UFe3B2 (P6/mmm): theory against experiment

### Lattice constant c
| source | value | notes |
|---|---|---|
| r2SCAN meta-GGA | 2.807 Å | calculated |
| GGA-PBEsol | 2.798 Å | calculated |
| expt. | 3 Å | X-ray diffraction |
| expt. | 2.997 Å | CeCo3B2 type |

### Volume
| source | value | notes |
|---|---|---|
| SCAN+rVV10 | 10.21 Å³/atom | calculated |
| CHGNet 0.3.0 (machine-learned potential) | 10.75 Å³/atom | calculated |
| r2SCAN meta-GGA | 10.88 Å³/atom | calculated |
| HSE06 hybrid DFT | 10.21 Å³/atom | calculated |
| GGA-PBE | 10.62 Å³/atom | calculated |
| GGA-PBEsol | 10.28 Å³/atom | calculated |
| PBEsol+SOC | 10.28 Å³/atom | calculated |
| rSCAN | 10.42 Å³/atom | calculated |
| expt. | 11.04 Å³/atom | diffraction |

### Lattice constant a
| source | value | notes |
|---|---|---|
| GGA-PBEsol | 5.045 Å | calculated |
| r2SCAN meta-GGA | 5.071 Å | calculated |
| expt. | 5.051 Å | CeCo3B2 type |